First-principles data

Within r²SCAN, the (041) facet of Sc₃ZnGa₂ (#63) is found to have a workfunction of 3.4 eV.
Within HSE06, as a correction to r2SCAN+rVV10, the (101̄0) facet of TlInS₂-III is found to have a HSE06 depth of the valence band maximum below the vacuum level of 4.63 eV and an EA (HSE06) of 3.87 eV.
Within r²SCAN, Os3PtAl4 (Pmmm) is found to have a net spin moment of 0.0 μB per atom.
Within HSE, Sr2ZnGe2O7 (P-421m) is found to have a computed minimum direct band gap of 5.03 eV. Experiment gives it a band gap of 4.31 eV (powder, 295 K, diffuse reflectance).
Within optB86b-vdW, 1T-SiTe₂ (#164) is found to have a ρ of 5.66 g/cc, an energy relative to competing phases of 73 meV atom⁻¹ and a density of states at the Fermi level of 0.58 per eV per atom. In the lab, SiTe2 (phase not stated) shows a density of 4.39 g/cm³.
SrB₂O₄ (#60) was studied in an optimally tuned hybrid with spin-orbit coupling, where its computed band gap equals 8.8 eV.
Within r²SCAN, orthorhombic perovskite ZnGeO₃ is found to have a shear modulus of 117 GPa and an E of 302 GPa.
HfCu₂Al₅ (#139) was studied in r²SCAN, where its net spin moment equals 0.0 μB per atom.